{"formula": "RbCu2(CN)3·H2O", "sg": "P21/c", "xc": "r²SCAN+rVV10", "volume [Å³/atom]": 15, "lab value": "volume 15.65 Å³/atom (diffraction)"}
{"formula": "S4TiV2", "sg": "C2/m", "xc": "DFT (r2SCAN)", "largest spin moment within a sphere [μB]": 1.92}
{"formula": "AgAl11O17", "sg": "Cmcm", "xc": "DFT (r2SCAN)", "distance to the next valence band [eV]": 0.00}
{"formula": "LaGeSb", "sg": "Cmcm", "xc": "r²SCAN+rVV10", "elastic constant (C44) [GPa]": 45.2, "elastic constant (C55) [GPa]": 62.8, "elastic constant (C66) [GPa]": 39.6}
{"formula": "SrPt5Ga3", "sg": "Cmcm", "xc": "DFT (r2SCAN)", "field gradient Vzz (Sr) [×10²¹ V/m²]": 0.45, "field gradient's asymmetry (Sr)": 0.89, "quadrupole coupling size (Sr) [MHz]": 3.35, "highest NQR line (Sr) [MHz]": 0.520}
{"formula": "AlNb5Ta6", "sg": "Immm", "xc": "DFT (r2SCAN)", "permittivity at 633 nm (ε1)": -9.2, "permittivity at 633 nm (ε2)": 15}
{"formula": "AcCaO6Re", "sg": "P312", "xc": "DFT (r2SCAN)", "distance to the next valence band [eV]": 0.17}
{"formula": "V5Mo4Au", "sg": "P4/mmm", "xc": "DFT (r2SCAN)", "plasma frequency [eV]": 4.47, "rms Fermi velocity [×10⁵ m/s]": 4.26, "resistivity times mean free path [×10⁻¹⁶ Ω m²]": 11.8, "lowest plasma frequency [eV]": 3.38, "highest plasma frequency [eV]": 4.92, "resistivity times mean free path along best axis [×10⁻¹⁶ Ω m²]": 9.69}